First-principles data

hexagonal InPdHf (P63/mmc) | r2SCAN-L | electronic density of states near the Fermi level (within about 0.2 eV): 0.531 states/eV per atom
tetragonal Rh6ZrHf (P4/mmm) | PET-OMat-S (machine-learned potential) | lowest Γ-point phonon frequency excluding acoustic modes (imaginary reported as negative): 106.9 1/cm
tetragonal InSc2CdN (P4/mmm) | r²SCAN | average volume per atom: 18 Å³ per atom
tetragonal Al5NiRu4 (P4/mmm) | r2SCAN+rVV10 | average volume per atom: 13 Å³ per atom
hexagonal Sb2Te (P-3m1), +1.6% uniaxial strain along [1-100], other dimensions held | TM | electronic density of states near the Fermi level (within about 0.2 eV): 0.069 states/eV per atom
hexagonal ZrLiNO (P-6m2) | PBEsol | lowest Γ-point phonon frequency excluding acoustic modes (imaginary reported as negative): 229.0 1/cm | average high-frequency dielectric constant: 5.706 | long-wavelength index of refraction (isotropic average): 2.389
trigonal IrTeBr (P3m1) | r2SCAN+D3(BJ) | mass density: 8.652 g/cm^3 | average distance from each atom to its closest neighbor: 2.610 Å | unit cell dimension a: 3.796 Å | c-axis lattice parameter: 6.148 Å | average Br-site bond length (3 nearest neighbors): 2.678 Å
wurtzite magnesium telluride | PET-OMAD-S (machine-learned potential) | κl,avg (300 K): 8.576 W/m-K | lattice contribution to the thermal conductivity normal to the c axis at 300 K: 8.267 W/m-K | κph ∥ c at 300 K: 9.195 W/m-K | κl,avg (300 K, no isotope scattering): 8.845 W/m-K
tetragonal Ag2BeGeSe4 (I-42m) | HSE06 | harmonic mean of the directional hole effective masses: 0.275 m0
half-Heusler BiPtLu (F-43m) | HSE06 | computed energy band gap: 0.0 eV
D019 Ir3Mo, ε_biax = +1.5% in the (0001) plane | r²SCAN | perpendicular strain ε⊥ along the (0001) normal: -0.934 %
orthorhombic Cu2Ir (Immm) | HSE06 | computed energy band gap: 0.0 eV
cubic TaSTe (F-43m) | PET-OMAD-S (machine-learned potential) | average volume per atom: 23 Å³ per atom
B1 aluminum nitride, ε_biax = -3% in the (110) plane | B1WC | computed smallest valence-to-conduction band gap at the same k-point: 7.636 eV [observed: AlN (F-43m): smallest direct gap 5.93 eV (film, spectroscopic ellipsometry)]
hexagonal SnNi6Sb (P-6m2) | HSE06 | formation energy per atom: -0.2 eV atom⁻¹
triclinic ZnK3F6 (P-1), ε_biax = +1.5% in the (001) plane | HSE06 (remark: doubtful: a missing or small moment may come from starting with too little spin, or none) | computed energy band gap: 0.0 eV
monoclinic PbAg2GeS2Se2 (C2) | PBEsol | harmonic mean of the directional hole effective masses: 0.576 m0 | arithmetic mean of the Voigt and Reuss shear moduli: 12.82 GPa | modulus of elasticity (Hill average): 34.80 GPa | Poisson's ratio νH in the Hill approximation: 0.358 | longitudinal sound speed in the polycrystalline material: 3.014 km/s
trigonal Sn2Mn3VC2 (P3m1), at the lattice parameters of VMn3Ga2C2 | LDA (remark: doubtful) | electronic density of states near the Fermi level (within about 0.2 eV): 0.667 states/eV per atom | spin polarisation near the Fermi level: -19.07 % | largest local magnetic moment (spin contribution): 1.627 μ_B
tetragonal AlGaAg2Se4 (I-4) | r²SCAN (remark: without LO-TO splitting) | highest phonon wavenumber at q = 0 (without LO–TO splitting): 348 1/cm
rhombohedral RuLiF6 (R-3) | TASK | largest local magnetic moment (spin contribution): 2.269 μ_B
orthorhombic Ga4LaCa (Imm2) | HISS | average volume per atom: 22 Å³ per atom
triclinic AlMnAgTe3 (P1) | HSE06 | computed energy band gap: 1.7 eV
trigonal Al2BPAs2 (P3m1) | SCAN+rVV10 | formation energy per atom: -0.2 eV atom⁻¹
orthorhombic ZnAuCsSe2 (Cmme), shear strain of +2.25% between the [001] and [100] directions | r²SCAN | E(ε) − E(0): 0.632 meV atom⁻¹ | shear stress: 0.308 GPa